{"formula": "Cr3Si", "sg": "Fm-3m", "measured": "Cr3Si (Pm-3n): volume = 11.81 Å³/atom (diffraction)", "xc": "PBE", "remark": "doubtful", "mean atomic volume [Å³ per atom]": 11.8}
{"formula": "CuGaF4", "sg": "Cmmm", "xc": "PBE+D3", "remark": "doubtful", "DOS within ~0.2 eV of E_F [states/eV per atom]": 0.260}
{"formula": "tetragonal rutile VO2", "measured": "a = 4.551, c = 2.851 Å (rutile type), density = 4.65 g/cm³ (C4 (rutile type))", "xc": "PBEsol", "a-axis lattice constant [angstrom]": 4.540, "lattice parameter c [angstrom]": 2.806, "mass density [g/cc]": 4.762, "nearest-neighbor distance averaged over all atoms [angstrom]": 1.907, "distance from oxygen to the closest atom in its first coordination shell [angstrom]": 1.907, "largest O–ligand distance in the first coordination shell [angstrom]": 1.919}
{"formula": "AlB3N4", "sg": "Imm2", "xc": "rev-vdW-DF2", "mean atomic volume [Å³ per atom]": 10.1}
{"formula": "Na2H4NiSe2O10", "sg": "P-1", "case": "+1% biaxial strain in the (100) plane", "xc": "PBE", "remark": "doubtful: the differences between the cells may be largely numerical noise or rounding", "directional harmonic mean hole mass ⟨1/m_h*⟩⁻¹ [m_0]": 7.569}
{"formula": "Mo2SeTe3", "sg": "P3m1", "xc": "rVV10", "isotropic shear modulus μ (Hill approximation) [GPa]": 27.41, "VRH Young's modulus [GPa]": 67.66, "elastic stiffness c11 [GPa]": 123.7, "elastic stiffness c12 [GPa]": 32.54, "elastic stiffness c13 [GPa]": 14.44}
{"formula": "BaVO2S", "sg": "Pmm2", "case": "↑↓↑↓ spin stacking of (100) planes", "xc": "PBEsol", "magnetic moment [μB/atom]": 0.00}
{"formula": "Mo6C5", "sg": "C2/m", "case": "(001) biaxial strain, ε = +0.8%", "xc": "PBE", "theoretical electronic band gap [eV]": 0.00}
{"formula": "AuGaNBr", "sg": "R3m", "xc": "r²SCAN", "remark": "doubtful: two programs disagree under PBEsol", "lattice parameter c [angstrom]": 23.23}
{"formula": "ordered Na0.4Li0.6F", "sg": "I4/mmm", "case": "(001) biaxial strain, ε = -1.5%", "xc": "PET-MAD-S 1.6 (machine-learned potential)", "mean atomic volume [Å³ per atom]": 9.7}
{"formula": "CdZnSn2O6", "sg": "R3", "xc": "HSE06@PBE", "theoretical electronic band gap [eV]": 2.94}
{"formula": "BaPd2P2", "sg": "P4/mmm", "xc": "PBE", "remark": "doubtful: it includes the strain energy of another functional's geometry", "formation energy [eV atom⁻¹]": -0.81}